Simulation summary

compound	space group	case	measured	functional	result
pyrite-type MgTe₂	Pa3̄	temperature: 300	-	r2SCAN+rVV10	c-axis lattice thermal conductivity at room temperature from the Boltzmann transport equation with r2SCAN 4.40 W/mK
AlO₃Rh	P6₃/mmc	temperature: 300	-	DFT-r2SCAN	c-axis lattice thermal conductivity at room temperature from the Boltzmann transport equation with r2SCAN 39.72 W/mK
AlCNSi	P3m1	temperature: 300	-	DFT-r2SCAN	c-axis lattice thermal conductivity at room temperature from the Boltzmann transport equation with r2SCAN 233.28 W/mK
LiInSi	P63mc	temperature: 300	-	r2SCAN+rVV10	c-axis lattice thermal conductivity at room temperature from the Boltzmann transport equation with r2SCAN 6.79 W/mK
BaO₁₂W₆	R3̄	temperature: 300, grain: 50	-	DFT-r2SCAN	c-axis lattice thermal conductivity at room temperature from the Boltzmann transport equation with r2SCAN 5.49 W/mK; κL/κL,bulk for a grain size of 50 nm (r2SCAN, 300 K) 51 %
Al₂AuCuTe₄	I4̄2m	temperature: 300	-	DFT-r2SCAN	c-axis lattice thermal conductivity at room temperature from the Boltzmann transport equation with r2SCAN 0.79 W/mK
ISSc	Pmmn	temperature: 300	-	r2SCAN+rVV10	c-axis lattice thermal conductivity at room temperature from the Boltzmann transport equation with r2SCAN 0.69 W/mK
CsInSi₇Te₁₂	P1	temperature: 300	-	DFT-r2SCAN	c-axis lattice thermal conductivity at room temperature from the Boltzmann transport equation with r2SCAN 0.17 W/mK
zincite (OZn)	-	temperature: 300	thermal conductivity 55 W/(m K) (along c, 295 K, time-domain thermoreflectance)	DFT-r2SCAN	c-axis lattice thermal conductivity at room temperature from the Boltzmann transport equation with r2SCAN 53.11 W/mK
Ga₂PtTe₄	I4/m	temperature: 300	-	r2SCAN+rVV10	c-axis lattice thermal conductivity at room temperature from the Boltzmann transport equation with r2SCAN 6.35 W/mK
Co2Sn3Se3	R-3	temperature: 300	-	DFT-r2SCAN	c-axis lattice thermal conductivity at room temperature from the Boltzmann transport equation with r2SCAN 6.09 W/mK
Be₂S₃Zn	Cmc2₁	temperature: 300	-	DFT-r2SCAN	c-axis lattice thermal conductivity at room temperature from the Boltzmann transport equation with r2SCAN 26.89 W/mK